1. CaZrO3 (Cm), -2.4% biaxial strain in the (010) plane: rigid-ion Morse (force field) (remark: doubtful: it relaxed to a cell whose proportions differ from the given one's by over 8%) volume 13 Å³ per atom [experiment: unstrained CaZrO3 (Pm-3m): volume 12.99 Å³/atom (diffraction)]
2. ZnHgSeTe (P3m1): Stillinger-Weber (force field) (remark: without LO-TO splitting) top optical phonon 291 cm⁻¹
3. Cs2IrCl3I3 (R3m): DFT-PBE (remark: doubtful) lattice constant c 19.25 Å
4. Cu4In3AlO8 (P2/m), -0.5% uniaxial strain along [001]: DFT-r2SCAN volume 13 Å³ per atom
5. rock-salt LaTe (Fm-3m): MS2 (remark: without LO-TO splitting) top optical phonon 153 cm⁻¹
6. HfSnO4 (Cmmm), +0.5% uniaxial strain along [001]: PET-OMat-S (machine-learned potential) volume 13 Å³ per atom
7. Ba2H3NS6 (P-62m): DFT-PBE volume 22 Å³ per atom
8. LaLuO3 (P3m1): revPBE calculated smallest direct gap 4.522 eV [experiment: LaLuO3 (Pnma): optical gap 5.6 eV (at an unstated temperature, on a single crystal)]
9. Al3InN4 (P63mc), +3% biaxial strain in the (0001) plane, other dimensions held: HSE06@PBE calculated smallest direct gap 3.461 eV
10. CoPt2Ni (Pmmm): MACE-MPA-0 (machine-learned potential) volume 14 Å³ per atom
11. Cd3SO6 (P21/m): mBJ mean electron mass 0.40 electron masses
12. wurtzite CdTe: DFT-PBEsol bulk modulus 44 GPa [experiment: CdTe (cubic, F-43m): bulk modulus 42.4 GPa (298 K)]
13. Ce (Cmcm): DFT (LDA) density of states within about 0.4 eV of the Fermi level 2.901 states/eV per atom, energy relative to the fcc structure 9.38 meV/atom
14. SiS2 (P21/c), +1% biaxial strain in the (100) plane: revPBE+D3(BJ) energy relative to the unstrained cell 1.180 meV/atom, mean in-plane stress, positive in tension 0.871 GPa
15. RbAuC2N2 (R-3), +1.6% biaxial strain in the (0001) plane, other dimensions held: DFT-PBE mean distance to the nearest neighbour 1.630 Å, shortest distance from Rb to its first shell of neighbours 3.096 Å, longest distance from Rb to its first shell of neighbours 3.151 Å
16. MgTiSe3 (Cm): AM05 (remark: doubtful: it includes the strain energy of another functional's geometry) energy of formation -1.0 eV per atom
17. La2BiFeO6 (R-3): MACE-MPA-0 (machine-learned potential) (remark: without LO-TO splitting) top optical phonon 511 cm⁻¹
18. Cr5NiTe6 (P-3m1): PET-OMat-S (machine-learned potential) elastic constant C44 28.96 GPa, Poisson's ratio (Hill average) 0.289, longitudinal speed of sound in a polycrystal 3.472 km/s, transverse speed of sound in a polycrystal 1.891 km/s, elastic Debye temperature 223.4 K
19. Ti3O (P312), +2% biaxial strain in the (0001) plane: DFT-PBE density of states within about 0.4 eV of the Fermi level 0.665 states/eV per atom
20. La2AlTaO7 (Cmmm): DFT-PBE (remark: doubtful) hole mass (harmonic mean over directions) 1.504 m_e
21. CdFeF5 (P21/c): PBE+U net moment 0.0 μB per atom
22. WMoAl10 (P312), -2% biaxial strain in the (0001) plane: MACE-MPA-0 (machine-learned potential) energy relative to the unstrained cell 11.30 meV/atom, mean in-plane stress, positive in tension -6.278 GPa
23. ReSSe (P63mc): DFT (LDA) density of states within about 0.2 eV of the Fermi level 0.717 states/eV per atom
24. Hf4ZrW3C8 (Cm): DFT-PBE calculated band gap 0.0 eV
25. Na2MgSe2 (Ibam), +1.2% uniaxial strain along [001]: DFT-PBEsol (remark: doubtful) hole mass (harmonic mean over directions) 0.563 m_e
26. CuSn2 (I4/mmm), on the lattice of AgSn2: TPSS density of states within about 0.2 eV of the Fermi level 0.398 states/eV per atom, mean Fermi velocity 8.935 10⁵ m/s
27. SnSi7C8 (Cm): TPSS calculated smallest direct gap 1.623 eV
28. Nb2VN3 (P-6m2): DFT (LDA) density of states within about 0.2 eV of the Fermi level 0.150 states/eV per atom
29. Sr2BiNbO6 (Amm2): DFT-PBE energy of formation -2.4 eV per atom
30. CsCl-type RbBr (Pm-3m): DFT-PBE volume 37 Å³ per atom [experiment: RbBr (Fm-3m): volume 40.65 Å³/atom (diffraction)]
31. double perovskite Ba2ZnMoO6, -2.25% biaxial strain in the (001) plane, other dimensions held: DFT-PBEsol energy relative to the unstrained cell 14.79 meV/atom, mean in-plane stress, positive in tension -8.215 GPa
32. Ti4CN3 (Pmmm): GFN1-xTB (tight binding) volume 9 Å³ per atom